{"compound": "RuIr5", "space_group": "Cmmm", "method": "r2SCAN meta-GGA", "V/N [Å³/atom]": 14.1}
{"compound": "Mg2Zn2Se3Te", "space_group": "R3m", "method": "r²SCAN+rVV10", "V/N [Å³/atom]": 25.7}
{"compound": "AgTlSe2", "space_group": "R-3m", "method": "PBEsol+D3(BJ)", "V/N [Å³/atom]": 21.6, "expt.": "AgTlSe2 (P-31m): volume 28.01 Å³/atom (diffraction)"}
{"compound": "α-Sn", "space_group": "Fd-3m", "method": "PET-MAD-S 1.6 (machine-learned potential)", "V/N [Å³/atom]": 35.6, "expt.": "volume 34.19 Å³/atom (diffraction)"}
{"compound": "V5Au", "space_group": "Cmmm", "method": "vdW-DF", "V/N [Å³/atom]": 14.7}
{"compound": "HfMo2N2", "space_group": "Immm", "method": "r²SCAN+rVV10", "V/N [Å³/atom]": 11.9}
{"compound": "Sr4TiSnO8", "space_group": "C2/m", "method": "MACE-MPA-0 (machine-learned potential)", "V/N [Å³/atom]": 14.6}
{"compound": "Zn2GaAl3O8", "space_group": "R-3m", "system": "+1.2% biaxial strain in the (0001) plane", "method": "DFT (PBEsol)", "V/N [Å³/atom]": 9.8}